Q: What does r²SCAN+D4 give for Al2SSe2 (space group No. 44)?
A: The V/N is 23.9 Å³/atom.

Q: What does rev-vdW-DF2 give for Hg3ZnSeTe3 (space group Pmm2) (+0.8% biaxial strain in the (001) plane)?
A: The V/N is 33.6 Å³/atom.

Task: estimate the PBEsol result for L12 Ni3Co (space group No. 221) (+1.6% biaxial strain in the (001) plane).
Answer: V/N 10.5 Å³/atom

Q: What does BEEF-vdW give for Sn3Se4Te2 (space group No. 164)?
A: The V/N is 31.4 Å³/atom.

Q: What does AM05 give for BaSr2CaSe3S (space group No. 6)?
A: The V/N is 29.8 Å³/atom.

Task: estimate the MACE-MPA-0+D3(BJ) (machine-learned potential) result for Sc2Se2Te (space group No. 71).
Answer: V/N 25.4 Å³/atom

Task: estimate the optB88-vdW result for C40 niobium disilicide.
Answer: V/N 15.0 Å³/atom
Experiment gives it a volume of 14.60 Å³/atom (diffraction).

Task: estimate the Stillinger-Weber (force field) result for Zn7S2Se2Te3 (space group No. 160).
Answer: V/N 24.5 Å³/atom